Calculated properties

Within r²SCAN+rVV10, CN4Sr4 in Pnma is found to have a cell volume per atom of 18 Å³/atom. As measured, it has a volume of 18.72 Å³/atom (150 K, diffraction). Ba7Ir2O13 in C2 was studied in r²SCAN, where its cell volume per atom equals 17 Å³/atom.